{"formula": "Fe2VSn", "sg": "I4/mmm", "xc": "DFT (PBE)", "cell volume per atom [Å³ per atom]": 13.6, "experiment": "Fe2VSn (Fm-3m): volume = 13.23 Å³/atom (diffraction)"}
{"formula": "Sb", "sg": "P-3m1", "xc": "r²SCAN+rVV10", "cell volume per atom [Å³ per atom]": 34.3, "experiment": "Sb (R-3m): volume = 29.99 Å³/atom (78 K, diffraction)"}
{"formula": "Li2ZnS2", "sg": "P3m1", "xc": "DFT (r2SCAN)", "cell volume per atom [Å³ per atom]": 16.5}
{"formula": "K2OsSnH6", "sg": "P3m1", "xc": "DFT (r2SCAN)", "cell volume per atom [Å³ per atom]": 24.5}
{"formula": "DyPt2In", "sg": "Fm-3m", "xc": "DFT (PBE)", "cell volume per atom [Å³ per atom]": 19.7}
{"formula": "Ta4VGe3B", "sg": "Cmcm", "xc": "DFT (PBE)", "cell volume per atom [Å³ per atom]": 15.1}
{"formula": "CsRbNa2O2", "sg": "P4/nmm", "xc": "DFT (r2SCAN)", "cell volume per atom [Å³ per atom]": 19.3}
{"formula": "KLa2Te2", "sg": "P4/nmm", "xc": "DFT (r2SCAN)", "cell volume per atom [Å³ per atom]": 42.8}
{"formula": "Tl2Zr(BO3)2", "sg": "R-3", "case": "no spin", "xc": "r²SCAN+rVV10", "cell volume per atom [Å³ per atom]": 19.1}
{"formula": "BaB2O4", "sg": "P2_1/c", "xc": "DFT (r2SCAN)", "cell volume per atom [Å³ per atom]": 12.1, "experiment": "BaB2O4 (R3c): volume = 13.92 Å³/atom (323 K, diffraction)"}
{"formula": "ordered PdIn0.5Ga0.5", "sg": "P2_1", "xc": "DFT (r2SCAN)", "cell volume per atom [Å³ per atom]": 16.4}
{"formula": "Cs2HgCrS4", "sg": "I-4", "xc": "DFT (PBE)", "cell volume per atom [Å³ per atom]": 31.6}